- In3AsSb2 in I-4m2: PBEsol lowest zone-center optical phonon frequency (negative if imaginary) 33.61 cm^-1
- SiGe in No. 166, +1% (0001) biaxial strain: PBEsol lowest zone-center optical phonon frequency (negative if imaginary) 73.07 cm^-1
- Fe2Co6NiSi3 in No. 139: MACE-MPA-0 (machine-learned potential) lowest zone-center optical phonon frequency (negative if imaginary) 98.63 cm^-1
- MoCo2Al in No. 123: SevenNet-0 (machine-learned potential) lowest zone-center optical phonon frequency (negative if imaginary) 64.01 cm^-1
- In3GaS4 in No. 8: PET-OMAD-S+D3(BJ) (machine-learned potential) lowest zone-center optical phonon frequency (negative if imaginary) 39.25 cm^-1
- cubic hafnium(IV) oxide in No. 225: MACE-MPA-0 (machine-learned potential) lowest zone-center optical phonon frequency (negative if imaginary) 232.7 cm^-1
- L10 AuAg in P4/mmm, -1.5% uniaxial strain along [100]: PBE lowest zone-center optical phonon frequency (negative if imaginary) 85.75 cm^-1
- palladium ditelluride in No. 164: PBEsol lowest zone-center optical phonon frequency (negative if imaginary) 74.84 cm^-1
- Ru2Ni in No. 225: MACE-MPA-0 (machine-learned potential) lowest zone-center optical phonon frequency (negative if imaginary) 126.0 cm^-1
- Pb2HfTiO6 in No. 123: PBE lowest zone-center optical phonon frequency (negative if imaginary) -231.4 cm^-1
- titanium(IV) oxide in No. 137, at 8 GPa: PBEsol lowest zone-center optical phonon frequency (negative if imaginary) -116.9 cm^-1
- scandium orthoaluminate in No. 161: PBE lowest zone-center optical phonon frequency (negative if imaginary) 227.3 cm^-1
- calcium dichloride in No. 166, constrained to the CdCl2 lattice: PBE+D3(BJ) lowest zone-center optical phonon frequency (negative if imaginary) 169.7 cm^-1, mean high-frequency relative permittivity 2.949, isotropically averaged refractive index n(λ → ∞) 1.717, extraordinary minus ordinary refractive index -0.056 [expt.: unstrained CaCl2 (phase not stated): refractive index 1.52 (orthorhombic)]
- Al4SbAs3 in P-43m: MACE-MPA-0 (machine-learned potential) lowest zone-center optical phonon frequency (negative if imaginary) 86.99 cm^-1
- Hf2Cd in No. 139: PET-OMAD-S (machine-learned potential) lowest zone-center optical phonon frequency (negative if imaginary) 86.42 cm^-1
- GaAlP2 in No. 115: PBEsol lowest zone-center optical phonon frequency (negative if imaginary) 116.5 cm^-1, mean high-frequency relative permittivity 9.466, isotropically averaged refractive index n(λ → ∞) 3.077
- fluorite-type SnO2 in Fm-3m: vdW-DF-cx lowest zone-center optical phonon frequency (negative if imaginary) 325.6 cm^-1
- indium(II) selenide, atomically thin sheet: PBEsol lowest zone-center optical phonon frequency (negative if imaginary) 36.40 cm^-1
- Pb3Zr2S7 in No. 139: PET-OMat-S (machine-learned potential) lowest zone-center optical phonon frequency (negative if imaginary) -106.3 cm^-1
- Ga2AlBAs4 in No. 160: PET-OMat-S (machine-learned potential) lowest zone-center optical phonon frequency (negative if imaginary) 51.57 cm^-1
- MgAgZn2 in Fm-3m: PBEsol lowest zone-center optical phonon frequency (negative if imaginary) 124.3 cm^-1
- Hg2ZnTe3 in Imm2, -0.75% biaxial strain in the (010) plane: PET-OMAD-S+D3(BJ) (machine-learned potential) lowest zone-center optical phonon frequency (negative if imaginary) 13.96 cm^-1
- Au2Mn2AsSb in No. 99: PET-OMat-S (machine-learned potential) lowest zone-center optical phonon frequency (negative if imaginary) 39.17 cm^-1
- elemental selenium in No. 152, -2.4% (0001) biaxial strain: revPBE+D3(BJ) lowest zone-center optical phonon frequency (negative if imaginary) 138.1 cm^-1
- L12 LiAl3, under uniaxial strain of +1.5% in the [111] direction, other dimensions fixed: LDA lowest zone-center optical phonon frequency (negative if imaginary) 210.7 cm^-1
- YSi3 in Pm-3m, at 10 GPa: PET-OMAD-S (machine-learned potential) lowest zone-center optical phonon frequency (negative if imaginary) -39.05 cm^-1
- Sr2TiNbO6 in P4/mmm: LDA lowest zone-center optical phonon frequency (negative if imaginary) -93.50 cm^-1
- SnSi4C5 in No. 156: PET-MAD-S 1.6 (machine-learned potential) lowest zone-center optical phonon frequency (negative if imaginary) 102.6 cm^-1
- Ni2Cu2In3Sn in No. 25: PET-OMat-S (machine-learned potential) lowest zone-center optical phonon frequency (negative if imaginary) 44.17 cm^-1
- Fe5Co2Pd2Pt in No. 38: SevenNet-0 (machine-learned potential) lowest zone-center optical phonon frequency (negative if imaginary) -95.86 cm^-1
- AlYO3 in No. 156: PBEsol lowest zone-center optical phonon frequency (negative if imaginary) 140.1 cm^-1, mean high-frequency relative permittivity 4.090, isotropically averaged refractive index n(λ → ∞) 2.022, extraordinary minus ordinary refractive index -0.082 [expt.: AlYO3 (Pnma): refractive index 1.95, size of the birefringence 0.017 (single crystal, at 589 nm); AlYO3 (orthorhombic distorted perovskite (Pbnm), Pnma): electronic permittivity 3.677 (single crystal, along a, 300 K, spectroscopic ellipsometry)]
- NaBi3 in No. 221: PBEsol lowest zone-center optical phonon frequency (negative if imaginary) 42.14 cm^-1